Calculated properties

When ScInN₂ [R3̄m] is calculated with DFT (PBEsol) (remark: without LO-TO splitting), the highest-frequency Γ mode without LO–TO splitting is 580 1/cm.

We ran hybrid DFT (HSE06) on Sr₂CdO₃ [Imm2] ((001)-plane biaxial strain: +1.6%) and found that its theoretical lowest direct bandgap is 3.070 eV, its strain energy is 4.755 meV/atom and its mean in-plane stress σ∥ (positive = tensile) is 2.936 GPa.

We ran PET-MAD-S 1.6 (machine-learned potential) on W3VCN [Imm2] and found that its volume per atom is 11.8 Å³/atom.

We ran GFN1-xTB (tight binding) on GaAl₅P₆ [P4̄m2] (pressurized to 3 GPa) and found that its volume per atom is 20.8 Å³/atom.

When Ta₃NbSe₈ [R3̄m] is calculated with rVV10, the density of electronic states g(E) within roughly 0.4 eV on either side of the Fermi level is 0.535 states/eV per atom, the G_VRH is 19.68 GPa, the VRH-averaged elastic modulus E is 50.73 GPa, the second-order elastic constant C11 is 113.8 GPa, the second-order elastic constant C12 is 21.82 GPa and the second-order elastic constant C13 is 14.63 GPa.

When Cs₃TlF₄ [R3m] ((0001)-plane biaxial strain: +2%) is calculated with GW (G₀W₀@r²SCAN), the theoretical lowest direct bandgap is 7.324 eV.

When cooperite (platinum(II) sulfide) is calculated with GFN1-xTB (tight binding) (remark: doubtful: it relaxed to a cell whose proportions differ from the given one's by over 8%; without LO-TO splitting), the highest-frequency Γ mode without LO–TO splitting is 370 1/cm.

When CoB [Cmcm] (+3.38% shear strain between [010] and [100]) is calculated with SCAN+rVV10, the density of electronic states g(E) within roughly 0.2 eV on either side of the Fermi level is 0.312 states/eV per atom, the mean carrier speed at the Fermi energy is 3.352 10⁵ m/s, the strain energy is 4.330 meV/atom and the shear component of the stress tensor is 5.736 GPa.

We ran TASK on Ga2Al2P3Sb [Cm] (remark: doubtful) and found that its effective mass of electrons is 0.40 mₑ.

When TiSi₃C₄ [Amm2] is calculated with DFT (r2SCAN), the longest center-to-vertex distance in the Si coordination polyhedron is 1.937 Å.

When PbGe₂Si₂ [R3m] (fixed SnGe₂Si₂ cell) is calculated with r²SCAN+rVV10, the density of electronic states g(E) within roughly 0.2 eV on either side of the Fermi level is 0.052 states/eV per atom.

In experiments on unstrained Y2O3 (Ia-3), the highest zone-centre phonon is 592 cm⁻¹ (powder, Raman). When hexagonal yttrium oxide [P3̄m1] (+2.4% (0001) biaxial strain, out-of-plane dimension fixed) is calculated with DFT (PBEsol) (remark: without LO-TO splitting), the highest-frequency Γ mode without LO–TO splitting is 460 1/cm.

We ran rVV10 on Ti₂GeAsTe₂ [P4̄m2] and found that its second-order elastic constant C33 is 43.40 GPa, its second-order elastic constant C44 is 17.39 GPa and its Poisson's ratio (Hill) is 0.244.

We ran evGW@r²SCAN on LiCuIn₂Te₄ [I4̄2m] and found that its theoretical Eg is 1.10 eV.

When CdHgZn₂Te₄ [P3m1] is calculated with DFT (r2SCAN), the effective mass of electrons is 0.07 mₑ.

We ran M06-HF on CdHgS₂ [P4̄m2] (pressurized to 4 GPa) and found that its theoretical lowest direct bandgap is 5.899 eV.

When Cd3HgZn2Te5Se [Cm] is calculated with DFT (LDA), the mixing energy relative to Cd₃HgZn₂Te₆ and Cd₃HgZn₂Se₆ in the Cm structure is 7.742 meV/atom.

When Pt₂Pd₃Li [P4/mmm] is calculated with SevenNet-0 (machine-learned potential), the highest Γ-point phonon frequency of the simulation cell is 438.9 1/cm.

When TiPd₂In [Fm3̄m] is calculated with DFT (r2SCAN), the ΔHf is -0.63 eV per atom.

We ran DFT (PBEsol) on Ba₃SrCd₂S₆ [Cm] and found that its effective mass of electrons is 0.28 mₑ.

When MgZnS₂ [P3m1] (+1% [11̄00] uniaxial strain) is calculated with DFT (r2SCAN), the strain energy is 0.485 meV/atom and the σ (uniaxial, tension positive) is 0.738 GPa.

We ran r²SCAN+D3(BJ)-ATM on Sr₃CaO₄ [Cmmm] and found that its average ε∞ is 3.534 and its long-wavelength index of refraction (isotropic average) is 1.880.

When dolomite-type BaB₂TiO₆ is calculated with DFT (PBEsol), the min. optical phonon freq. at Γ (imag. as negative) is 83.46 1/cm, the mean phonon thermal conductivity κph at a temperature of 300 K is 2.381 W/m-K, the 300 K lattice thermal conductivity (LTC) transverse to the c axis is 3.132 W/m-K, the κph ∥ c at room temperature is 0.878 W/m-K and the directionally averaged lattice thermal conductivity at room temperature without isotope scattering is 2.394 W/m-K.

We ran DFT (r2SCAN) on Rb₂AgInBr₄ [P2/m] and found that its avg. NN distance at the Ag site (6 neighbors) is 3.039 Å.

When HgZnSn2Bi4 [I-4] is calculated with HSE12s, the theoretical Eg is 0.00 eV.

When Mg₅ZnTe₃Se₃ [R3] is calculated with DFT (r2SCAN), the effective mass of electrons is 0.21 mₑ.

We ran DFT (r2SCAN) on BaAlGaPo₄ [I222] and found that its ΔHf is -0.76 eV per atom.

When Ag₄CuGaAs [P4/mmm] is calculated with SevenNet-0 (machine-learned potential) (remark: doubtful: it relaxed to a cell whose proportions differ from the given one's by over 8%; without LO-TO splitting), the highest-frequency Γ mode without LO–TO splitting is 158 1/cm.

We ran PBEsol on HSE06 bands + SOC on B₂CS [I4̄2d] and found that its isotropically averaged electron mobility μe at room temperature is 547.1 cm² V⁻¹ s⁻¹, its electron mobility (⊥ c, 300 K) is 791.3 cm² V⁻¹ s⁻¹, its mobility of electrons parallel to the c axis at room temperature is 58.57 cm² V⁻¹ s⁻¹, its orientation-averaged mobility of holes at room temperature is 928.1 cm² V⁻¹ s⁻¹, its hole mobility in the ab plane at room temperature is 850.9 cm² V⁻¹ s⁻¹ and its hole mobility parallel to c at room temperature is 1082 cm² V⁻¹ s⁻¹.

When Sr₂AlO₃H [I4mm] is calculated with DFT (LDA), the volume per atom is 12.4 Å³/atom.

We ran Stillinger-Weber (force field) on Cd₂Zn₃Te₅ [R3m] and found that its second-order elastic constant C44 is 16.95 GPa, its Poisson's ratio (Hill) is 0.317, its speed of sound (longitudinal, polycrystalline) is 3.651 km s⁻¹, its polycrystalline transverse sound velocity is 1.891 km s⁻¹ and its elastic-constant Debye temperature TD is 201.8 K.

We ran DFT (r2SCAN) on Fr4Au4Se3S [Imm2] and found that its effective mass of electrons is 0.36 mₑ.